Computed values

compound & symmetry & theory & bulk modulus [GPa] & experiment \\
\hline
rhombohedral AgSb2Te4 & R-3m & r2SCAN+rVV10 & 37 & - \\
orthorhombic MnZnGeO4 & Pnma & r2SCAN+U+rVV10 & 133 & - \\
GdIrCu & Pnma & r²SCAN & 129 & - \\
triclinic V5Nd4Si4O22 & P-1 & r2SCAN+U & 167 & - \\
Ca3Pd6Ga2 & Im-3m & r²SCAN & 87 & - \\
monoclinic Au5Ta & C2/m & r²SCAN & 156 & - \\
trigonal AlHo3C3 & P3m1 & r2SCAN+D4 & 53 & - \\
triclinic TeSe & P1 & r²SCAN & 15 & - \\
B8 BaO & - & r2SCAN+rVV10 & 78 & BaO (halite, Fm-3m): bulk modulus 66.2 GPa (isothermal) \\
hexagonal Hf3YN4 & P63/mmc & r²SCAN & 243 & - \\
rhombohedral IrBiBa2O6 & R-3 & r2SCAN+rVV10 & 142 & - \\
Zr5P2Te4 & R-3m & r2SCAN+rVV10 & 62 & - \\
Ti & P6/mmm & r²SCAN & 106 & bulk modulus 111 GPa (polycrystal, resonant ultrasound) \\
Mg7Pd2Ga2 & C2/m & r²SCAN & 49 & - \\
9R-RuBaO3 & - & r²SCAN & 120 & - \\
rhombohedral UThC2 & R-3m & r²SCAN & 144 & - \\
orthorhombic ZnNa2Se2 & Ibam & r2SCAN+rVV10 & 32 & - \\
triclinic TcHg7Tl16Te16 & P1 & r²SCAN & 14 & - \\
hexagonal NiFeP & P-62m & r²SCAN & 170 & - \\
tetragonal Be4Pd5Ta & P4/mmm & r²SCAN & 196 & - \\
trigonal Hf6N & P-31c & r²SCAN & 133 & - \\
monoclinic Ga3PdMg2 & Cm & r²SCAN & 78 & - \\
orthorhombic Pd4BaP2 & Cmmm & r²SCAN & 81 & - \\
monoclinic Ti2CuO5 & C2/c & r2SCAN+U & 174 & - \\